Computed values

Formula	Symmetry	System	experiment	Functional	Result
Mg3Al2P4	P-42m	-	-	DFT-r2SCAN	density 2.19 g/cm³; energy above competing phases 193 meV/atom; cohesive energy 3.47 eV/atom
β-trilithium vanadate(230) surface	-	-	-	r²SCAN+rVV10	surface energy 0.68 J/m2
spinel cobalt(II) chromite	-	-	volume 10.34 Å³/atom (diffraction)	DFT-HSE06	volume 10.3 Å³/atom
Mg6NbSb2N9	C2/m	-	-	derived from HSE06, and from the study of doping limits (r²SCAN+rVV10, against HSE06's band edges)	span between the two doping limits 0.53 eV
La6Cu7Sb8	R3	(21-31) surface	-	DFT-r2SCAN	surface energy 0.89 J/m2
hexagonal Sn₂In₂Ba₃Br₂	P6₃/mmc	-	-	r²SCAN+rVV10	volume 35.1 Å³/atom
TlIrS2	R-3m	-	-	DFT-r2SCAN	formation energy -0.45 eV/atom
orthorhombic Ir₃Ag₂Te₉	Cmcm	-	-	DFT-r2SCAN	shear modulus 17 GPa; Young's modulus 48 GPa
tetragonal Au₈TaTi₇	P4mm	-	-	DFT-r2SCAN	shear modulus 71 GPa; Young's modulus 186 GPa
cubic AcS	Fm3̄m	-	-	r²SCAN+rVV10	calculated band gap 0.00 eV
rhombohedral Hf₇RbN₈	R3̄m	-	-	DFT-r2SCAN	elongation of the equilibrium shape 1
triclinic Ag₇CmTiV₇O₈F₃₂	P1	-	-	DFT-r2SCAN	formation energy -2.65 eV/atom
Zr4ON3	Cmmm	-	-	DFT-r2SCAN	net magnetic moment 0.00 μB/atom
cubic PdS₂ (palladium disulfide)	Fd3̄m	-	-	r²SCAN+rVV10	bulk modulus 52 GPa
Li5Ag3Be4F16·4H2O	P1	-	-	derived from HSE06, and from the study of self-trapping (r²SCAN, with the carrier's self-interaction removed)	calculated band gap less the depth of the self-trapped hole's level 0.68 eV
monoclinic B₂SO₆(001) surface	P2₁/c	-	-	DFT-r2SCAN	ionization energy 8.49 eV
rhombohedral ZnGeF₆ (zinc fluorogermanate)	R3̄	-	-	DFT-r2SCAN	density 4.44 g/cm³; energy above competing phases -99 meV/atom; cohesive energy 3.98 eV/atom
hexagonal Ni₃Y₆CsSi₃Cl₆	P6̄2m	-	-	r²SCAN+rVV10	volume 26.4 Å³/atom
MgZn4Te5	I-4	-	-	r²SCAN+rVV10	volume 29.1 Å³/atom
rhombohedral Zn₈Cd₇GdAsTe₇Se₈(112̄0) surface	R3m	-	-	r²SCAN+rVV10	surface energy 0.49 J/m2
Ir3Si2	P-6m2	-	Ir3Si2 (hexagonal, P63/mmc): density 15.22 g/cm³	DFT-r2SCAN	density 14.02 g/cm³; energy above competing phases 498 meV/atom; cohesive energy 6.32 eV/atom; states at Fermi level 0.66 per eV per atom
Ta3NbNi2	Fmm2	(111) surface, no spin	-	DFT-r2SCAN	surface energy 2.89 J/m2
tetragonal InAgTlLiS₄	I4̄	-	-	DD-r²SCANH with spin-orbit coupling	excess of the least direct gap over the band gap by DD-r2SCANH 0.00 eV
orthorhombic chromium(III) vanadate	-	-	-	r²SCAN+U	net magnetic moment 0.00 μB/atom